According to MACE-MPA-0+D3(BJ) (machine-learned potential), low cristobalite (silicon(IV) oxide) has a volume of 14.0 Å³ per atom. Measurements on SiO2 (P41212) find a volume of 14.36 Å³/atom (301 K, diffraction).